First-principles data

hafnium zirconium carbide (HfZr2C3) (P-3m1) was studied in DFT-LDA, where its D(E) averaged from about 0.2 eV below to about 0.2 eV above E_F equals 0.150 states/eV per atom. Within optB86b-vdW, ordered Hf0.5Zr0.5N (P4/mmm) is found to have a D(E) averaged from about 0.2 eV below to about 0.2 eV above E_F of 0.309 states/eV per atom and a mean magnitude of the group velocity on the Fermi surface of 10.09 10⁵ m/s. Within DFT (r2SCAN), ordered Ga0.5Al0.5N (Pmc21) is found to have a total (electronic + ionic) dielectric constant of 9.0. CdGa2S4 (Fd-3m) was studied in DFT (PBEsol), where its heat of formation equals -0.61 eV per atom. Within DFT (PBEsol), a sheet of yttrium lutetium chloride (YLuCl6) (+0.75% in-plane biaxial strain) is found to have a mean nearest-neighbour distance of 2.585 angstrom, a thickness d from the bottommost to the topmost atom of 2.944 angstrom, a shortest bond length from Cl to its first coordination sphere of 2.579 angstrom and a distance from Cl to its farthest first-shell neighbor of 2.630 angstrom. Within DFT (r2SCAN), gallium aluminum antimonide (Ga5AlSb6) (P3m1) (under an applied pressure of 6 GPa) (remark: doubtful) is found to have a CBM effective mass of 0.12 m_e. Sr4As2O (I4/mmm) was studied in SevenNet-0 (machine-learned potential), where its heat of formation equals -1.63 eV per atom. Within PBE+U, MgFe10ZnO16 (Cm) is found to have a calculated k-mesh bandgap (can be wider than the actual bandgap, values under 0.1 eV given as 0) of 1.73 eV. Within DFT (PBEsol), AgCuAl intermetallic (C2/m) (biaxially strained by +3% in the (001) plane, cell otherwise fixed) is found to have a D(E) averaged from about 0.2 eV below to about 0.2 eV above E_F of 0.253 states/eV per atom and an avg. in-plane stress (+ = tension) of 6.957 GPa. Within DFT (PBEsol), Al3P2As (P3m1) ((10-10) biaxial strain, ε = +1.5%) is found to have a lowest optical-branch frequency at the BZ center (negative for an imaginary mode) of 75.74 cm-1. In experiments on unstrained SnO2 (P42/mnm), the volume is 11.91 Å³/atom (diffraction). rutile SnO2 (P42/mnm) (+1.6% uniaxial strain along [001]) was studied in rigid-ion Morse (force field), where its mean atomic volume equals 12.1 Å^3/atom. Experimentally, WSSe (P3m1) has a highest zone-centre phonon of 422 cm⁻¹ (film, 1 layer, 10 K, Raman). Within rev-vdW-DF2, 2H-WSSe (biaxially strained by +2% in the (0001) plane, cell otherwise fixed) (remark: without LO-TO splitting) is found to have a highest-frequency Γ mode without LO–TO splitting of 400 cm-1.